Computed values

Within r²SCAN, Ti4ZnAl5 [P4/m] is found to have a volume of 15.8 Å³ per atom. SrMnZnP [P4/nmm, No. 129] was studied in r2SCAN+rVV10, where its volume equals 21.8 Å³ per atom. Within r²SCAN, Cr$_{4}$SnGeN$_{2}$ [P$\bar{6}$m2, No. 187] is found to have a volume of 12.7 Å³ per atom. Within r²SCAN, Th$_{3}$Al$_{2}$C$_{2}$ [I4/mmm, No. 139] is found to have a volume of 21.1 Å³ per atom. TaCo$_{4}$Ga$_{3}$ [I4/mmm, No. 139] was studied in r²SCAN, where its volume equals 12.3 Å³ per atom. Within r²SCAN, Sr$_{5}$Cr$_{2}$N$_{6}$ [C2/c, No. 15] is found to have a volume of 17.0 Å³ per atom. C$_{13}$H$_{19}$NO$_{7}$ [P2$_{1}$, No. 4] was studied in r2SCAN+rVV10, where its volume equals 8.3 Å³ per atom. CuCrRuO6 [P-31c] was studied in r²SCAN, where its volume equals 9.9 Å³ per atom. Measurements on C10H4Fe2O7S (P-1) find a volume of 14.11 Å³/atom (298 K, diffraction). C10H4Fe2O7S [P-1] was studied in r2SCAN+rVV10, where its volume equals 12.7 Å³ per atom. YSc$_{5}$Rh$_{4}$ [P4/mmm, No. 123] was studied in r²SCAN, where its volume equals 19.0 Å³ per atom. Within r²SCAN, TlLu(CO3)2 [C2/c] is found to have a volume of 14.0 Å³ per atom. VNiSb$_{2}$ [Pnma, No. 62] was studied in r²SCAN, where its volume equals 18.3 Å³ per atom. RuV$_{2}$Te$_{6}$ [C2/c, No. 15] was studied in r2SCAN+rVV10, where its volume equals 28.6 Å³ per atom. SrScMgPt$_{2}$ [I$\bar{4}$m2, No. 119] was studied in r²SCAN, where its volume equals 22.4 Å³ per atom. Sr2NF [I41/amd] was studied in r²SCAN, where its volume equals 18.9 Å³ per atom. In the lab, Cs3InP2 (P-1) shows a volume of 38.09 Å³/atom (diffraction). Cs$_{3}$InP$_{2}$ [P$\bar{1}$, No. 2] was studied in r2SCAN+rVV10, where its volume equals 37.5 Å³ per atom.